AgF2 in P21/c, +1% biaxial strain in the (001) plane, other dimensions held by AM05 -> calculated bandgap 0.00 eV; vs lab value: unstrained AgF2 (alpha-AgF2, Pbca): band gap 2.2 eV (ceramic, spectroscopic ellipsometry)
cadmium mercury zinc selenide CdHg₃ZnSe₅ in Imm2 by SOGGA11 -> average electron effective mass 0.07 mₑ
GaAl₄P₃Se₃ in Pmm2 by HSEsol -> average electron effective mass 0.37 mₑ
mercury zinc telluride HgZn₄Te₅ in I4̄m2 by SevenNet-0 (machine-learned potential) -> lowest Γ-point phonon frequency excluding acoustic modes (imaginary reported as negative) 26.23 cm⁻¹
intermetallic LaIrZn in P6̄m2, +2.4% uniaxial strain parallel to [11̄00] by r2SCAN -> mean atomic volume 22.0 Å³/atom
Cd3PbTe4 in Pmm2 by LDA -> calculated bandgap 0.76 eV
hafnium molybdenum carbide HfMoC in Fmmm by PBEsol -> compression modulus 248 GPa
Ca2LaTaO6 in R-3, at 5 GPa by DD-RSH-CAM+SOC -> calculated bandgap 6.69 eV
Hf₂N₂Se in Immm by LDA (remark: without LO-TO splitting) -> highest optical phonon frequency at Γ 683 cm⁻¹
Pb4CGe3 in Amm2 by r2SCAN -> mean atomic volume 31.2 Å³/atom
Ta4AsP3 in Cm by PET-OMat-S (machine-learned potential) -> formation energy from the elements -0.82 eV per atom
magnesium silver indium telluride Mg₂AgInTe₄ in I4̄2m by PET-MAD-S 1.6+D3(BJ) (machine-learned potential) -> mean atomic volume 33.1 Å³/atom
intermetallic WIrTiAl in F4̄3m, using the NbIrTiAl cell parameters by r²SCAN+SOC -> net magnetization 0.44 μB/atom
VW₃C₂Si₂ in P3m1, using the W₃TiC₂Si₂ cell parameters by PBEsol -> N(E) within ~0.2 eV of EF 0.576 states/eV per atom
SnSiO₄ in Cmmm, (010)-plane biaxial strain: +1% by WC -> E_strain 4.387 meV atom⁻¹, mean biaxial stress (tension positive) 6.721 GPa
intermetallic CdCu₂Zn₄ in I4/mmm by PET-OMAD-S (machine-learned potential) -> single-crystal elastic constant C44 12.21 GPa, Hill-averaged Poisson ratio 0.396, longitudinal wave speed cL in a polycrystal 3.912 km s⁻¹, polycrystalline transverse sound velocity 1.625 km s⁻¹, θD from elastic constants 225.7 K
intermetallic Ti₈NbVCo₂ in I4/mmm by PET-OMat-S (machine-learned potential) (remark: doubtful: it relaxed to a cell whose proportions differ from the given one's by over 8%) -> mean atomic volume 15.6 Å³/atom
KTlPdClBr3 in Pm by PBEsol -> Hill shear modulus 7.58 GPa, E_Hill 19.33 GPa, maximum phonon frequency at Γ (simulation cell) 307.4 cm⁻¹, Tl₂PdClBr₃–K₂PdClBr₃ mixing energy (Amm2 endmembers as reference) 1.187 meV atom⁻¹, Hill-averaged Poisson ratio 0.275, longitudinal wave speed cL in a polycrystal 2.297 km s⁻¹
intermetallic ScTi in Pmma by LDA -> N(E) within ~0.4 eV of EF 1.382 states/eV per atom, enthalpy of mixing ΔH_mix with respect to pure P63/mmc titanium and P63/mmc scandium 71.53 meV atom⁻¹
PtPbSeTe in Pmn21 by r²SCAN+rVV10 -> mass density 9.959 g/cm3, mean distance to the closest neighbouring atom 2.600 Å, a-axis length 4.172 Å, b 9.350 Å, lattice parameter c 5.205 Å, average distance from the Pt site to its 3 nearest neighbors 2.533 Å
niobium vanadium oxide NbVO₅ in Pmn2₁ by PBEsol (remark: doubtful: it includes the strain energy of another functional's geometry) -> V₂O₅–Nb₂O₅ mixing energy (Pmmn endmembers as reference) 19.94 meV atom⁻¹
B₂PSb in I4̄2d, using the B₂PAs cell parameters by r2SCAN -> calculated minimum vertical band gap 1.069 eV
Sn₂Ge₅Pb in R3m by PET-MAD-S 1.6 (machine-learned potential) -> mean atomic volume 28.4 Å³/atom
potassium iridium sulfide KIrS₂ in R3m, +1.5% uniaxial strain parallel to [0001] by GW (G0W0@HSE06) -> calculated bandgap 2.47 eV
AlGeP in Cm by r2SCAN (remark: doubtful) -> static dielectric constant 11.4
indium gallium aluminum nitride InGaAl₃N₅ in R3m by optB88-vdW -> calculated bandgap 1.28 eV
Al₂Ga₂AsSb₃ in P3m1 by LDA -> mean atomic volume 26.9 Å³/atom
lead chromium oxide PbCr₂O₆ in P3̄1m by PBEsol+U+SOC -> net magnetization 0.25 μB/atom
Nb7Au in P4/mmm, at 16 GPa by r²SCAN+SOC -> mean atomic volume 16.6 Å³/atom
AgCuSrGeS₃Se in P1 by WC -> calculated minimum vertical band gap 0.737 eV
Zr2PbAsTe2 in P-4m2 by vdW-DF3-opt1 -> calculated bandgap 0.00 eV
intermetallic AgLa₂Y in P4mm, using the MgLa₂Y cell parameters by TPSS -> N(E) within ~0.2 eV of EF 1.496 states/eV per atom, Fermi velocity averaged over the Fermi surface 2.608 10⁵ m/s